{"formula": "NaAgY2S4", "sg": "R-3m, No. 166", "xc": "r2SCAN", "electron effective mass m* [m₀]": 0.87}
{"formula": "Ga3AsP2", "sg": "I-4m2, No. 119", "xc": "r2SCAN", "electron effective mass m* [m₀]": 0.30}
{"formula": "LuSI", "sg": "R-3m", "xc": "r2SCAN", "electron effective mass m* [m₀]": 0.92}
{"formula": "rock-salt ZnO", "sg": "Fm-3m", "xc": "HSE06 with spin-orbit coupling where it matters", "electron effective mass m* [m₀]": 0.23, "experiment": "ZnO (P63mc): electron mass = 0.3 m_e"}
{"formula": "PbGaI5", "sg": "P4/n, No. 85", "xc": "r2SCAN", "electron effective mass m* [m₀]": 0.56}
{"formula": "NaGe2H2(OH)", "sg": "R-3m, No. 166", "xc": "r2SCAN+rVV10", "electron effective mass m* [m₀]": 0.10}
{"formula": "Mg3TeO6", "sg": "R3, No. 146", "xc": "r2SCAN", "electron effective mass m* [m₀]": 0.47}
{"formula": "Cr2SeS2", "sg": "C2/c", "xc": "r2SCAN", "electron effective mass m* [m₀]": 1.44}
{"formula": "rock-salt PbSe", "sg": "Fm-3m, No. 225", "xc": "r2SCAN+rVV10", "electron effective mass m* [m₀]": 0.17, "experiment": "electron mass = 0.3 m_e (density-of-states)"}
{"formula": "Pb2ZrTiO6", "sg": "I4mm, No. 107", "xc": "r2SCAN", "electron effective mass m* [m₀]": 1.01}
{"formula": "NaMg3SiAs", "sg": "P4/nmm", "xc": "r2SCAN", "electron effective mass m* [m₀]": 0.40}
{"formula": "Cd2SeCl2", "sg": "P-3m1, No. 164", "xc": "r2SCAN+D4", "electron effective mass m* [m₀]": 0.36}
{"formula": "Cu4CdSeI4", "sg": "I-4m2, No. 119", "xc": "r2SCAN", "electron effective mass m* [m₀]": 0.22}
{"formula": "Li2MgZnSb2", "sg": "I-42d, No. 122", "xc": "r2SCAN", "electron effective mass m* [m₀]": 0.34}
{"formula": "Li2BaAs2", "sg": "I4/mmm, No. 139", "xc": "r2SCAN+rVV10, without spin-orbit coupling", "electron effective mass m* [m₀]": 0.42}
{"formula": "GaHfS4Cl", "sg": "Pmmn, No. 59", "xc": "r2SCAN+rVV10", "electron effective mass m* [m₀]": 0.55}
{"formula": "LiBa2AlS4", "sg": "P21/m, No. 11", "xc": "r2SCAN+rVV10", "electron effective mass m* [m₀]": 0.50}
{"formula": "RbHg2PBr2", "sg": "P-4m2, No. 115", "xc": "r2SCAN+rVV10", "electron effective mass m* [m₀]": 0.21}
{"formula": "InOBr", "sg": "Pmmn", "xc": "r2SCAN+rVV10", "electron effective mass m* [m₀]": 0.29}
{"formula": "PNCl2", "sg": "Cmc21, No. 36", "xc": "r2SCAN+rVV10", "electron effective mass m* [m₀]": 1.93}
{"formula": "Tl3BS3", "sg": "P21/m", "xc": "r2SCAN+rVV10", "electron effective mass m* [m₀]": 0.31}
{"formula": "AuTeI", "sg": "P21/c", "xc": "r2SCAN+rVV10", "electron effective mass m* [m₀]": 0.53}
{"formula": "GaAlO3", "sg": "R-3c, No. 167", "xc": "r2SCAN", "electron effective mass m* [m₀]": 0.31}
{"formula": "YH2Br", "sg": "R-3m, No. 166", "xc": "r2SCAN+rVV10", "electron effective mass m* [m₀]": 0.84}